Computed values

[DFT (PBE)] TaIr2Ag [Fm-3m] (remark: doubtful): DOS within ~0.2 eV of E_F = 0.228 states/eV per atom
[DFT (PBE)] YAlGe [Cmcm, orthorhombic]: a = 4.070 Å, unit-cell edge length b = 10.46 Å, cell length c = 5.782 Å, mass per unit volume = 5.086 g cm⁻³, nearest-neighbor distance averaged over all atoms = 2.805 Å [expt.: a = 4.05, b = 10.44, c = 5.765 Å (diffraction, on the paper's own axes)]
[PBE+SOC] rocksalt niobium monocarbide [Fm-3m, cubic]: N(E_F) = 0.348 states/eV per atom, mean Fermi velocity ⟨v_F⟩ = 8.270 10⁵ m/s
[PBE+D3(BJ)] Mo4S3Te5 [Pm, monoclinic], +1.5% biaxial strain in the (001) plane: maximum distance from Mo to its first-shell neighbors = 2.735 Å, lattice strain perpendicular to the (001) planes = -0.698 %